DFT results

MgZn$_{5}$Se$_{6}$ (R3, #146)
functional: MACE-MPA-0 (machine-learned potential)
elastic constant C44: 19.41 GPa

CdAg$_{4}$Sb$_{2}$ (R$\bar{3}$m, #166)
functional: PET-MAD-S 1.6 (machine-learned potential)
formation energy: 0.07 eV/atom

Ca$_{3}$BN$_{3}$ (P4/mmm, #123)
functional: GGA-PBEsol
volume: 14.3 Å³/atom
experiment: volume 14.78 Å³/atom (diffraction)

CoNiSi4 (P4/mmm)
functional: GGA-PBE
volume: 12.9 Å³/atom

SrGd2Ag8Ga3 (C2/m)
functional: PBE+U
lattice constant a: 16.42 Å
lattice constant b: 4.651 Å
lattice constant c: 9.204 Å
β of the conventional cell: 122.1 °

ordered W$_{0.25}$Mo$_{0.75}$S$_{1.75}$Te$_{0.25}$ (P3m1, #156)
functional: PBE+D3(BJ)
mean electron effective mass: 0.73 m_e

ordered BiOBr$_{0.5}$I$_{0.5}$ (P4mm, #99)
functional: PBE+D3
lowest optical phonon at the zone centre (negative if imaginary): 53.66 cm⁻¹

ScAl3N4 (Cm), Cm order with 46% unlike pairs
functional: r²SCANh
computed band gap: 4.96 eV

ordered Ga$_{0.75}$Al$_{0.25}$As$_{0.75}$Sb$_{0.25}$ (Pm, #6)
functional: GFN1-xTB (tight binding)
bulk modulus: 58 GPa

Fe$_{4}$CoPtNi$_{2}$ (P4/mmm, #123)
functional: EAM (force field)
volume: 11.5 Å³/atom

rutile MgF2 (P42/mnm), -0.8% biaxial strain in the (001) plane
functional: PBE+D3
mean electronic relative permittivity: 2.008
experiment: unstrained MgF2 (rutile, P42/mnm): electronic permittivity 1.91

HfTiVN$_{3}$ (P3m1, #156), +1.6% (11$\bar{2}$0) biaxial strain
functional: SevenNet-l3i5 (machine-learned potential)
energy relative to the unstrained cell: 4.775 meV/atom
mean in-plane stress, positive in tension: 4.806 GPa

Hg$_{6}$S$_{5}$Te (P3m1, #156)
functional: PBE0
remark: doubtful: the run may have ended in a false, metastable or unconverged electronic or spin state
computed band gap: 0.76 eV

PtCoSi (P6$_{3}$/mmc, #194)
functional: SevenNet-l3i5 (machine-learned potential)
shear modulus (Hill average): 54.17 GPa
Young's modulus (Hill average): 152.4 GPa
elastic constant C11: 361.2 GPa
elastic constant C12: 272.4 GPa
elastic constant C13: 222.3 GPa
elastic constant C33: 323.1 GPa

RuCo4Si10 (I4/mmm), -2% biaxial strain in the (001) plane
functional: PET-OMat-S (machine-learned potential)
volume: 13.2 Å³/atom

Na$_{2}$CoNiO$_{4}$ (P$\bar{3}$m1, #164), +0.8% (0001) biaxial strain
functional: GGA-PBEsol
strain normal to the (0001) plane: -0.518 %

KAlTe2 (P3m1), on the lattice of AgAlTe2
functional: DFT-LDA
remark: doubtful
density of states within about 0.2 eV of the Fermi level: 0.178 states/eV per atom

antiperovskite Cr3GaN (Pm-3m)
functional: GGA-PBE
remark: without LO-TO splitting
highest zone-center phonon frequency: 647 cm-1

CuPt-ordered In$_{0.5}$Ga$_{0.5}$As (R3m, #160), -1.5% (0001) biaxial strain, out-of-plane dimension fixed
functional: GGA-PBEsol
mean distance to the nearest neighbour: 2.484 Å
shortest distance from As to its first shell of neighbours: 2.443 Å
longest distance from As to its first shell of neighbours: 2.611 Å

1T-PdS$_{2}$
functional: r²SCAN+rVV10
density of states within about 0.2 eV of the Fermi level: 0.240 states/eV per atom
mean Fermi velocity: 3.747 10⁵ m/s

TiN (Fm-3m), on the lattice of ZrN
functional: GGA-PBEsol
bulk modulus: 83 GPa
experiment: unstrained TiN (cubic, Fm-3m): bulk modulus 325 GPa

MgGeO$_{3}$ (Cm, #8)
functional: GGA-PBE
bulk modulus: 107 GPa
experiment: MgGeO3 (ilmenite, R-3): bulk modulus 195 GPa (diamond-anvil powder XRD)

ScAlN2 (P4/mmm), at 6 GPa
functional: GGA-PBE
remark: without LO-TO splitting
highest zone-center phonon frequency: 641 cm-1

NbVN$_{2}$ (Ama2, #40)
functional: GGA-PBEsol
volume: 9.4 Å³/atom

Sr2HfTiO6 (Amm2), started as Amm2
functional: SevenNet-0 (machine-learned potential)
remark: without LO-TO splitting
highest zone-center phonon frequency: 745 cm-1

SrCaAsI (Pmm2), +0.5% biaxial strain in the (001) plane
functional: PET-OMat-S+D3(BJ) (machine-learned potential)
volume: 43.5 Å³/atom

NaLiAu2Ge2 (Imm2), +2.4% biaxial strain in the (100) plane
functional: r2SCAN meta-GGA
longest distance from Li to its first shell of neighbours: 3.723 Å
strain normal to the (100) plane: -2.609 %

InGa$_{2}$N$_{3}$ (P3m1, #156), [1$\bar{1}$00] axis strained uniaxially by -2.4%
functional: GGA-PBEsol
lattice constant a: 3.240 Å
lattice constant c: 8.159 Å
density: 6.526 g/cm³
mean distance to the nearest neighbour: 1.962 Å
shortest distance from N to its first shell of neighbours: 1.914 Å
longest distance from N to its first shell of neighbours: 2.163 Å

B2 RbCl, +2% (111) biaxial strain
functional: GGA-PBE
lowest optical phonon at the zone centre (negative if imaginary): 69.32 cm⁻¹
mean electronic relative permittivity: 2.558
long-wavelength refractive index (mean over directions): 1.599
birefringence (extraordinary less ordinary index): 0.006
experiment: unstrained RbCl (NaCl type, Fm-3m): refractive index 1.494 (at 589 nm, 291 K); unstrained RbCl (phase not stated): electronic permittivity 2.19 (4 K)

TaNbO5 (Cmcm), at 4 GPa
functional: GGA-PBE
volume: 18.3 Å³/atom

Li$_{2}$HgI$_{4}$ (I$\bar{4}$, #82)
functional: revPBE+D3(BJ)
computed band gap: 2.22 eV

C (Fd$\bar{3}$m, #227), -3% (001) biaxial strain, out-of-plane dimension fixed
functional: PBE+D3
hole mass (harmonic mean over directions): 0.331 m_e
energy relative to the unstrained cell: 40.07 meV/atom
mean in-plane stress, positive in tension: -40.08 GPa
experiment: unstrained C (diamond, Fd-3m): hole mass 0.75 m_e (298 K)